Simulation summary

We ran DFT-r2SCAN on a neutral cobalt vacancy (6-fold site) in Co₇Ge₆Zr₄ in Im3̄m (34-atom supercell) and found that its N(E) within ~0.4 eV of E_F is 0.505 states/eV per atom.

We ran DFT-HSE06 on anti-rutile NTi₂ (remark: doubtful: it includes the strain energy of another functional's geometry) and found that its enthalpy of formation is -1.43 eV atom⁻¹. Experiment gives it a formation enthalpy of -397.4 kJ/mol (handbook value quoted as experimental).

We ran rMS-RPBEl on a CHf₂N₄Ti₃(1 1 0) slab in I4mm (4.4 Å slab) (remark: doubtful: it includes the strain energy of another functional's geometry) and found that its surface energy per unit area is 1.45 J m-2.

When substitutional nickel on the vanadium site in α-O₅V₂ (1 out of 8) is calculated with N12, the total spin magnetic moment of the cell is 0.999 μB and the maximum local spin moment is 0.859 μB.